Calculations on a 2D sheet of orthorhombic GeS in Pnma (2 ML) with LDA yield a calculated smallest direct gap of 1.512 eV. Experiment gives bulk GeS (Pnma) a smallest direct gap of 1.6 eV (single crystal, room-temperature absorption).
Calculations on Co$_2$CuAuIn$_3$Al$_3$ in Pm with LAK (remark: doubtful: it includes the strain energy of another functional's geometry) yield a formation energy of -0.02 eV per atom.
Calculations on a 2D sheet of Pb$_3$BrCl$_5$ with PBEsol (remark: doubtful: it includes the strain energy of another functional's geometry) yield an energy of mixing from PbBr2 and PbCl2 as such sheets of 0.356 meV/atom.
With PBE, we obtain for a neutral Va$_{Na}$ center in Na$_2$ClBr in R$\bar{3}$m (pure-element reservoirs, 28-atom supercell) (remark: doubtful: it includes the strain energy of another functional's geometry) a formation energy of 4.17 eV.
With PBE+D3, we obtain for LaBiOSe$_2$(100) in P4/nmm (slab thickness = 8.2 Å) a calculated band gap of 0.73 eV.
Calculations on CdGeN$_2$ in R3m with PBE yield a density of states within about 0.2 eV of the Fermi level of 0.128 states/eV per atom.
With PBE, we obtain for Sn$_4$Ge$_3$(001) in C2/m (slab thickness = 18.5 Å) a density of states within about 0.2 eV of the Fermi level of 0.491 states/eV per atom.
Calculations on tetragonal YOCl in P4/nmm with LDA yield a calculated widest gap near the Fermi level of 4.956 eV and a calculated gap between filled and empty levels of 4.956 eV.